| Compound | Symmetry | Case | Theory | Result | experiment |
|---|---|---|---|---|---|
| sodium titanium selenide (NaTiSe2) | R-3m | - | AM05 | mean density of states in a window of roughly ±0.2 eV centred on EF 0.610 states/eV per atom; ⟨vF⟩ 2.877 10⁵ m/s; spin polarisation in the vicinity of the Fermi level 18.02 %; largest atomic spin magnetic moment 0.323 μB | - |
| Pd3Sn intermetallic | Pm-3m | on the lattice of Ni3Sn | DFT (r2SCAN) | mean density of states in a window of roughly ±0.2 eV centred on EF 0.232 states/eV per atom; ⟨vF⟩ 3.669 10⁵ m/s | - |
| RuO2 | P42/mnm | -1% uniaxial strain along [001] | DFT-PBEsol | mean density of states in a window of roughly ±0.2 eV centred on EF 0.586 states/eV per atom; polarization-averaged intraband plasma energy 3.682 eV; free-carrier plasma energy in the ab plane 3.673 eV; bare c-axis plasma frequency ωp,c 3.699 eV; orientation-averaged ρλ product 11.41 10⁻¹⁶ Ω m²; ab-plane ρ × λ 11.71 10⁻¹⁶ Ω m² | unstrained RuO2 (P42/mnm): plasma energy 5.22 eV (Drude term of Drude-Lorentz fit, bulk), plasma energy 3.16 eV (in the basal plane, reflectivity) |
| niobium tungsten germanide (NbWGe4) | P4/mmm | on the lattice of VWGe4 | DFT (r2SCAN) | mean density of states in a window of roughly ±0.2 eV centred on EF 0.259 states/eV per atom; polarization-averaged intraband plasma energy 4.040 eV; free-carrier plasma energy in the ab plane 4.604 eV; bare c-axis plasma frequency ωp,c 2.563 eV; orientation-averaged ρλ product 19.72 10⁻¹⁶ Ω m²; ab-plane ρ × λ 15.30 10⁻¹⁶ Ω m² | - |
| SrPb intermetallic | Cmcm | on the lattice of SrSn | DFT-PBEsol | mean density of states in a window of roughly ±0.2 eV centred on EF 0.464 states/eV per atom | - |
| AgBiTe2 | R-3m | - | revTPSS | mean density of states in a window of roughly ±0.2 eV centred on EF 0.148 states/eV per atom | - |
| Ta2Ag intermetallic | P-3m1 | on the lattice of Mo2Ag | DFT-PBEsol | mean density of states in a window of roughly ±0.2 eV centred on EF 0.944 states/eV per atom; ⟨vF⟩ 3.701 10⁵ m/s; polarization-averaged intraband plasma energy 6.212 eV; free-carrier plasma energy in the ab plane 5.047 eV; bare c-axis plasma frequency ωp,c 8.052 eV; orientation-averaged ρλ product 7.455 10⁻¹⁶ Ω m² | - |
| Hf2TiNbN4 | I-4m2 | - | DFT-PBEsol | mean density of states in a window of roughly ±0.2 eV centred on EF 0.405 states/eV per atom; G_Hill 168.5 GPa; E_VRH 424.7 GPa; elastic stiffness constant C11 650.6 GPa; elastic stiffness constant C12 118.4 GPa; elastic stiffness constant C13 116.9 GPa | - |
| HfIr3 | Pm-3m | +2.4% biaxial strain in the (001) plane | DFT (r2SCAN) | mean density of states in a window of roughly ±0.2 eV centred on EF 0.658 states/eV per atom; ⟨vF⟩ 5.134 10⁵ m/s; polarization-averaged intraband plasma energy 5.875 eV; free-carrier plasma energy in the ab plane 5.725 eV; bare c-axis plasma frequency ωp,c 6.163 eV; orientation-averaged ρλ product 8.397 10⁻¹⁶ Ω m² | - |
| titanium aluminum nitride (Ti2AlN) | P6_3/mmc | at 5 GPa | WC | mean density of states in a window of roughly ±0.2 eV centred on EF 0.449 states/eV per atom | - |
| NiCuIn intermetallic | I4mm | - | DFT-PBE | mean density of states in a window of roughly ±0.2 eV centred on EF 0.481 states/eV per atom; ⟨vF⟩ 6.921 10⁵ m/s | - |
| TiRuCN | P3m1 | on the lattice of TiHfCN | WC | mean density of states in a window of roughly ±0.2 eV centred on EF 0.588 states/eV per atom; ⟨vF⟩ 3.157 10⁵ m/s | - |
| beta-LiAl | - | +2% biaxial strain in the (001) plane | DFT (r2SCAN) | mean density of states in a window of roughly ±0.2 eV centred on EF 0.131 states/eV per atom; polarization-averaged intraband plasma energy 2.717 eV; free-carrier plasma energy in the ab plane 2.952 eV; bare c-axis plasma frequency ωp,c 2.172 eV; orientation-averaged ρλ product 45.87 10⁻¹⁶ Ω m²; ab-plane ρ × λ 38.18 10⁻¹⁶ Ω m² | - |
| D022 TlPd3 | - | - | DFT-PBE | mean density of states in a window of roughly ±0.2 eV centred on EF 0.415 states/eV per atom; ⟨vF⟩ 6.358 10⁵ m/s | - |
| titanium vanadium carbide (TiVC2) | P4/mmm | on the lattice of TiNbC2 | DFT (LDA) | mean density of states in a window of roughly ±0.2 eV centred on EF 0.492 states/eV per atom; ⟨vF⟩ 3.881 10⁵ m/s | - |
| hcp Pb | P6_3/mmc | - | optB88-vdW | mean density of states in a window of roughly ±0.2 eV centred on EF 0.582 states/eV per atom; ⟨vF⟩ 9.813 10⁵ m/s | - |